DFT results

The (100) surface plane of Hg3STe2 (Imm2) (6.7 Å film) was studied in r2SCAN, where its E_surf equals 0.2 J m⁻².
The (11-20) surface plane of CaAg2S2 (P-3m1) (4.1 Å film) was studied in HISS (remark: doubtful: it includes the strain energy of another functional's geometry), where its E_surf equals 0.6 J m⁻².
CaLa2ZrO6 (R-3) was studied in PBEsol, where its volume per atom equals 15 A^3/atom.
Within r2SCAN, As substituting for P (site 3 of 3) in SrPt4P6 (C2/c) (1 in 24) is found to have a unit cell dimension a of 8.322 Å, a unit-cell edge length b of 8.021 Å, a c-axis length of 11.52 Å, a mean dopant-site bond length (CN = 4) of 2.425 Å and a relative change in volume per atom of 0.555 %.
Nb4Co3PtGe4 (Pm) was studied in SevenNet-l3i5 (machine-learned potential), where its B0 equals 195 GPa.
Within TM, the point defect Pt(Pd) (8-fold site) in Pd4CuIn3 (P4/mmm) (1 in 16) is found to have a density of states within about 0.4 eV of the Fermi energy of 0.337 states/eV per atom.
Within PET-OMAD-S (machine-learned potential), the point defect Cu(Pd)^0 (next to 6 Cu, 3 In and 3 Pd) in Pd4Cu3In2 (C2/m) (36-atom cell, from the pure elements) is found to have an energy of formation of 0.7 eV.
The (101) surface plane of Ca2MgCu4 (I4/mcm) (9.0 Å film) was studied in HSE06 (remark: doubtful: it includes the strain energy of another functional's geometry), where its E_surf equals 0.8 J m⁻².
Within HSE12s, a (110) slab of GdPdBi (about 12 Å thick, with Y for the outermost Gd) is found to have a magnetic moment of 1.4 Bohr magnetons per atom.
The (110) surface plane of TiNb2Mo (F-43m) (9.1 Å film) was studied in mBEEF, where its density of states within about 0.2 eV of the Fermi energy equals 1.308 states/eV per atom.
Within HSE06, Si substituting for Ga in Mg2RhGa (P63/mmc) (1 in 8) (remark: doubtful: it includes the strain energy of another functional's geometry) is found to have a ΔE_sub of -0.4 eV.
The (100) surface plane of HfCo4As2 (P42/mnm) (10.4 Å film) was studied in PBEsol, where its average distance from each atom to its closest neighbor equals 2.389 Å, its slab thickness between the outermost nuclei equals 10.07 Å and its min. internuclear distance equals 2.301 Å.
HfTa4C3N (Cm) was studied in PBEsol, where its formation energy from the elements equals -0.9 eV atom⁻¹.
The (100) surface plane of LaMn2SiN (Cmcm) (3.8 Å film) was studied in N12 (remark: not the ground state), where its density of states within about 0.2 eV of the Fermi energy equals 0.689 states/eV per atom and its largest atomic spin magnetic moment equals 1.973 μB.
The (101) surface of CoCuSn4 (P4/mmm) (3.6 Å film) was studied in r2SCAN, where its calculated energy gap equals 0.0 eV.
The point defect Ru(In) in wolframite-type indium niobate (1 in 4) was studied in HSE06, where its unit cell dimension a equals 4.784 Å, its unit-cell edge length b equals 5.741 Å, its c-axis length equals 5.137 Å, its mean dopant-site bond length (CN = 6) equals 2.065 Å and its relative change in volume per atom equals -2.120 %.
Within PET-OMat-S (machine-learned potential), the (001) surface plane of Ca2Pd2In3 (C2/m) (13.6 Å film) is found to have an E_surf of 0.9 J m⁻².
Within r2SCAN+rVV10, the point defect Li(i)^0 in LaNiO3 (Imma) (40-atom cell, from the pure elements) (remark: doubtful: it includes the strain energy of another functional's geometry) is found to have an energy of formation of 0.3 eV.
Within PBEsol, Cd5S3Te2 (Cm) is found to have a calculated largest spacing between adjacent energy levels near the Fermi level of 0.435 eV and a calculated gap between the highest occupied and lowest unoccupied levels of 0.435 eV. As measured, CdS0.6Te0.4 (alloy) has an optical gap of 1.54 eV (film, direct allowed transition, Tauc plot).
Within PBEsol, the (010) surface plane of MoCr (Cmmm) (10.7 Å film) is found to have an average distance from each atom to its closest neighbor of 2.508 Å, a slab thickness between the outermost nuclei of 8.598 Å and a min. internuclear distance of 2.407 Å.
The point defect K(i)^0 in K2SnTeO6 (R3) (40-atom cell) was studied in AM05, where its calculated largest spacing between adjacent energy levels near the Fermi level equals 2.648 eV and its calculated gap between the highest occupied and lowest unoccupied levels equals 0.000 eV.
Within HSE06, the (110) surface plane of Fe2CoPtB2 (Fmm2) (5.5 Å film) is found to have a calculated energy gap of 0.0 eV.
Sn6SiGe3 (Imm2) was studied in N12 (remark: doubtful: it includes the strain energy of another functional's geometry), where its formation energy referenced to the Imm2 phases of Sn3Si2 and Sn3Ge2 equals 1.303 meV/atom.
The point defect Al(i)^0 in Ga2AlN3 (P31m) (36-atom cell) was studied in PBEsol, where its calculated largest spacing between adjacent energy levels near the Fermi level equals 1.565 eV and its calculated gap between the highest occupied and lowest unoccupied levels equals 0.000 eV. In experiments on Ga2AlN3 (alloy, P63mc), the band gap is 4.09 eV (film, photoluminescence peak).